formula  space group  case  experiment  method  remark  highest-frequency Γ mode without LO–TO splitting [1/cm]
Bi2SeTe2  -  2D slab  -  GGA-PBE  without LO-TO splitting  154
TiSiO4  F-43m  +0.75% biaxial strain in the (001) plane  -  GGA-PBE  without LO-TO splitting  1048
CaIr2  Fd-3m, no. 227  lattice fixed to that of SrIr2  -  PET-OMAD-S (machine-learned potential)  without LO-TO splitting  211
wurtzite GaSb  P63mc, no. 186  -1% (0001) biaxial strain  GaSb (F-43m): highest zone-centre phonon = 226 cm⁻¹ (by Raman scattering, on a bulk sample)  PET-OMAD-S+D3(BJ) (machine-learned potential)  without LO-TO splitting  230
Ba3Ga3Si2VO14  P321, no. 150  -  -  SevenNet-0 (machine-learned potential)  without LO-TO splitting  948
Cu5NiSn2  Amm2  -  -  PET-OMat-S (machine-learned potential)  without LO-TO splitting  223
CdZnO2  P3m1, no. 156  +1% (0001) biaxial strain  -  MACE-MPA-0 (machine-learned potential)  without LO-TO splitting  503
Ge3Sn3N8  Pm, no. 6  -  -  PET-OMat-S (machine-learned potential)  without LO-TO splitting  828
SnGe  F-43m  -  -  RPBE  without LO-TO splitting  214
MgNb2O6  P2/c, no. 13  -  MgNb2O6 (Pbcn): highest zone-centre phonon = 906.8 cm⁻¹ (powder, doped, Raman)  SevenNet-0+D3(BJ) (machine-learned potential)  without LO-TO splitting  898
Sr2AgTlO4  P4/mmm, no. 123  -  -  MACE-MPA-0 (machine-learned potential)  without LO-TO splitting  670
ScAl3C3  P63/mmc, no. 194  +2.25% (0001) biaxial strain  -  PET-OMAD-S (machine-learned potential)  without LO-TO splitting  792